formula, symmetry, case, functional, remark, result, observed
copper peroxide, P21/c, -, r²SCAN+U+rVV10, -, atomic volume 9.6 A^3/atom, CuO2 (Fmmm): volume = 18.93 Å³/atom (diffraction)
Cu2CdSiS4, Pmn21, -, r²SCAN+rVV10, -, net spin moment 0.00 μB per atom, -
(105) ThCr2Si2-type SrRh2As2 surface, -, -, DFT (r2SCAN), -, work function Φ 3.27 eV, -
(110) NiSnGe2As4 surface, I-42m, non-spin-polarized, r²SCAN+rVV10, -, surface energy 0.70 J/m², -
(021) orthorhombic silver nitrate surface, -, -, r²SCAN+rVV10, -, surface energy 0.39 J/m², -
niobium oxynitride, P4/mmm, -, r²SCAN+rVV10, the magnetic order is undecided, largest atomic magnetic moment 0.10 μB; saturation magnetisation μ_0M_s 0.05 T; Fermi-level spin polarization magnitude 55 %, -
KHf2TiN4, R-3m, -, DFT (r2SCAN), -, G-modulus 106 GPa; elastic modulus (E) 262 GPa, -
Ti5Ta2Si2N10, R-3m, -, DFT (r2SCAN), -, atomic volume 10.1 A^3/atom, -
YHf5Zr10O29Cl, P1, -, SCAN, -, computed direct band gap 1.20 eV, -
Gd7HfV7SiO32, Fmm2, -, hybrid DFT (HSE06), -, formation energy from the elements -2.98 eV/atom, -
(100) Ca3MgO surface, Pm-3m, -, DFT (r2SCAN), -, surface energy 0.60 J/m², -
BiRuS, Pc, (100) surface, DFT (r2SCAN), may be polar, surface energy 0.80 J/m², -
LaHoSiO4Te, Pbcm, -, DFT (r2SCAN), -, atomic volume 15.6 A^3/atom, -
CdF2·2H2O, C2221, -, r²SCAN+D4, -, formation energy from the elements -1.52 eV/atom, -
HfTi2N3, Cmmm, -, DFT (r2SCAN), -, incompressibility 279 GPa, -
In2Ta4N5, P-6m2, -, r²SCAN+rVV10, -, net spin moment 0.10 μB per atom, -
Os4GeSi3, P21, -, DFT (r2SCAN), -, volumetric mass density 13.81 g/cm³; decomposition energy ΔEd (compound minus competing phases) 51 meV atom⁻¹; cohesive energy (E_coh) 6.54 eV/atom, -
Mg2HfV2O6, Pnma, -, r²SCAN+U, -, incompressibility 155 GPa, -
Y10HfN12, I4mm, -, DFT (r2SCAN), -, atomic volume 14.6 A^3/atom, -
niobium disilicide, Ccce, -, DFT (PBEsol), -, G-modulus 141 GPa; elastic modulus (E) 339 GPa, "NbSi2 (P6222): shear modulus = 153.2 GPa (single crystal, resonant ultrasound spectroscopy), Young's modulus = 362.8 GPa"
In2TeSe, R3m, -, "the study of doping limits (r²SCAN+rVV10, against HSE06's band edges)", -, p-type doping limit above the VBM -0.60 eV, -
(001) Ti3CN2 surface, I4/mmm, slab: large, DFT (r2SCAN), -, E_ads(H) from r2SCAN 0.55 eV, -
InAs3O9, R-3m, interstitial H, the study of a defect in DD-RSH-CAM (with r²SCAN+rVV10's lattice and size correction), -, "Hi donor transition level below the CBM, calculated with DD-RSH-CAM 0.06 eV; DD-RSH-CAM depth of the defect's deepest level from the nearer band edge 0.06 eV; DD-RSH-CAM defect formation energy of the +1 hydrogen interstitial at the valence band edge (relative to gaseous H2) -4.42 eV", -
(010) LaY3Hf2Ta2N10 surface, P1, -, DFT (r2SCAN), -, surface energy 1.51 J/m², -
GdHf6TaO16, P1, -, HSEsol, -, volumetric mass density 10.05 g/cm³; decomposition energy ΔEd (compound minus competing phases) 34 meV atom⁻¹, -
BaIn2Te4, Cccm, -, r²SCAN+rVV10, -, electron effective mass in the lightest direction 0.32 m_e; maximum directional electron effective mass 1.34 m_e; splitting between the lowest and next conduction bands at the conduction band minimum 0.83 eV; smallest splitting between the lowest and next conduction bands near the conduction band minimum 0.30 eV; abs(Ec↑ − Ec↓) 0.00 eV; smallest principal effective mass of holes 0.22 m_e, -
TiAl3-type TaGa3, -, -, r²SCAN+rVV10, -, volumetric mass density 10.52 g/cm³; decomposition energy ΔEd (compound minus competing phases) 2 meV atom⁻¹; cohesive energy (E_coh) 4.58 eV/atom; N(EF) 0.16 per eV per atom, -
Rb3Sc8S12, P-3m1, -, DFT (r2SCAN), -, atomic volume 22.8 A^3/atom, -
MnP-type nickel germanide, -, dilute solid solution of sodium, DFT (r2SCAN), -, E_sol(Na_Ge) 1.17 eV; enthalpy of solution of Na substituting for Ge at the solubility limit 1.44 eV; relaxation volume of Na on the Ge site 4.2 Å^3; binding energy E_bind of the Na–vacancy pair (Na on the Ge sublattice) 0.76 eV, -
(001) CuAl surface, Pnma, -, DFT (r2SCAN), -, surface energy 1.35 J/m², -
LiGaVO4, Imma, -, DFT (r2SCAN), -, net spin moment 0.00 μB per atom, -
Co2NiPt3, P-3m1, -, DFT (r2SCAN), -, formation energy from the elements -0.09 eV/atom, -